DFT results

| Compound | Symmetry | Case | experiment | Functional | Remark | Transverse speed of sound in a polycrystal [km/s] | Elastic Debye temperature [K] |
|---|---|---|---|---|---|---|---|
| cubic NNb | - | - | Debye temperature = 363 K (calorimetric, heat capacity); NNb (hexagonal epsilon-NNb, P63/mmc): transverse speed of sound = 4.91 km/s (ceramic, 300 K, ultrasonic interferometry) | r²SCAN | - | 3.925 | 593.9 |
| rutile F$_2$Mn | P4$_2$/mnm, #136 | - | transverse speed of sound = 2.76 km/s (rutile, polycrystal), Debye temperature = 367 K (rutile type, derived from elastic constants) | PBE | - | 2.643 | 371.2 |
| orthorhombic ordered Mg$_{0.5}$Zn$_{0.5}$Se | Cmmm, #65 | - | - | PBE | - | 1.814 | 204.2 |
| rhombohedral B$_2$NP | R3m, #160 | - | - | GFN1-xTB (tight binding) | - | 7.444 | 1176 |
| trigonal N$_2$NbZr | P$\bar{3}$m1, #164 | - | - | PET-OMAD-S (machine-learned potential) | - | 4.045 | 602.1 |
| cubic PbTiO3 | Pm-3m | started as Pmmm | PbTiO3 (P4mm): Debye temperature = 337 K (polycrystal, calorimetric, specific heat) | PBE | - | 3.362 | 480.3 |
| B2 AlIr | Pm$\bar{3}$m, #221 | - | - | PBEsol | doubtful: the smearing may have much effect on the result | 2.693 | 378.6 |
| monoclinic Be$_5$HgTe$_6$ | Cm, #8 | - | - | PBEsol | - | 2.384 | 273.9 |
| orthorhombic ordered Na$_{0.75}$Li$_{0.25}$Br$_{0.25}$Cl$_{0.75}$ | Ima2, #46 | - | - | SevenNet-l3i5+D3(BJ) (machine-learned potential) | - | 1.146 | 129.0 |
| cubic CaMgS$_2$ | Fd$\bar{3}$m, #227 | - | - | PET-MAD-S 1.6 (machine-learned potential) | - | 4.131 | 499.9 |
| rhombohedral Al$_2$InO$_6$Sc | R32, #155 | R32 ordering, 100% unlike pairs | - | MACE-MPA-0 (machine-learned potential) | - | 4.344 | 657.4 |
| trigonal Al$_3$AsPSb | P3m1, #156 | - | - | LDA | - | 3.314 | 383.3 |